At the MACE-MPA-0 (machine-learned potential) level, cubic ZrS2 (Fm-3m, no. 225) shows an atomic volume of 20 Å3/atom. According to GGA-PBEsol, monoclinic HfTiO4 (P21/m, no. 11) (+1.2% axial strain in the [010] direction) has an energy relative to the unstrained structure of 0.795 meV atom⁻¹ and an applied uniaxial stress (σ > 0 for tension) of 2.268 GPa. At the SevenNet-l3i5 (machine-learned potential) level, tetragonal SnWO5 (I4mm, no. 107) shows an atomic volume of 19 Å3/atom. At the r²SCAN level, tetragonal Cd4SnS3Te2 (I4mm, no. 107) (at p = 0.5 GPa) shows a N(E) within ~0.2 eV of EF of 0.140 states/eV per atom. At the r²SCAN level, rhombohedral Mn3SnP (R-3m, no. 166) (remark: doubtful: it includes the strain energy of another functional's geometry) shows a ΔEf of -0.1 eV atom⁻¹. According to GFN1-xTB (tight binding), trigonal SnSi5 (P3m1, no. 156) has an elastic constant C44 of 30.08 GPa, a Poisson's ratio νH in the Hill approximation of 0.300, an empirically predicted hardness HV of 5.303 GPa, a vL (polycrystal) of 6.335 km s⁻¹, a transverse wave speed cT in a polycrystalline solid of 3.384 km s⁻¹ and an elastic Debye temperature θD of 393.6 K. According to r2SCAN+D3(BJ), ZnSnO2 (P4mm) has a harmonic mean of the directional hole effective masses of 0.877 m_e. According to GGA-PBEsol, a two-dimensional crystal of Ga2TeSe (uniaxial ΔL/L0 = -1% along the in-plane direction orthogonal to a shortest lattice vector) (remark: without LO-TO splitting) has a highest Γ-point phonon frequency of 298 cm-1. At the PET-MAD-S 1.6 (machine-learned potential) level, Ti3AlC2 (P63/mmc) (+1% uniaxial strain along [11-20]) shows an atomic volume of 13 Å3/atom. According to non-SCC DFTB (tight binding), monoclinic SiO2 (C2, no. 5) (-2% axial strain in the [010] direction) has an atomic volume of 16 Å3/atom. Experimentally, unstrained SiO2 (P3121) has a volume of 12.58 Å³/atom (diffraction). At the LDA level, orthorhombic CaCo2O4 (Cmcm, no. 63) shows an atomic volume of 9 Å3/atom. According to GGA-PBEsol, monoclinic Al4PAs2Sb (Pm, no. 6) has a harmonic mean of the directional hole effective masses of 0.360 m_e. At the PBE+D3(BJ) level, hexagonal WMo3S8 (P-6m2, no. 187) (-1% biaxial strain parallel to (0001)) shows an out-of-plane strain normal to (0001) of 0.345 %. At the SCAN level, orthorhombic Nb3Ru2Al7 (Fmmm, no. 69) (-0.5% biaxial strain parallel to (100)) shows a N(E) within ~0.4 eV of EF of 0.646 states/eV per atom. According to HSE06@PBE, monoclinic Ge4SSe3 (Pm, no. 6) (ε_biax = -2.4% in the (001) plane, all other strains zero) has a calculated lowest direct band-gap energy E_dir of 1.181 eV. According to GGA-PBEsol, BaPbTi2O6 (P4/mmm) has an a-axis lattice constant of 3.949 Å, a cell parameter along the c axis of 7.886 Å, a crystallographic density Dx of 7.243 g/cm^3 and a mean nearest-neighbour (NN) spacing of 2.130 Å.